DFT results

In the lab, RbFe2F6 (Pnma) shows a volume of 14.78 Å³/atom (296 K, diffraction). We ran r2SCAN+U on RbFe2F6 (Imm2) and found that its volume is 14.6 Å³/atom.
When MnNbBr6 (R-3) is calculated with r2SCAN+U+rVV10, the density is 4.76 g/cm³ and the energy above competing phases is 83 meV/atom.
We ran r2SCAN+rVV10 on LuO(SH) (C2/m) and found that its theoretical least direct gap is 3.95 eV.
When La2NiO3(OH)F (Ama2) is calculated with r2SCAN+U, the density is 6.40 g/cm³ and the energy above competing phases is 101 meV/atom.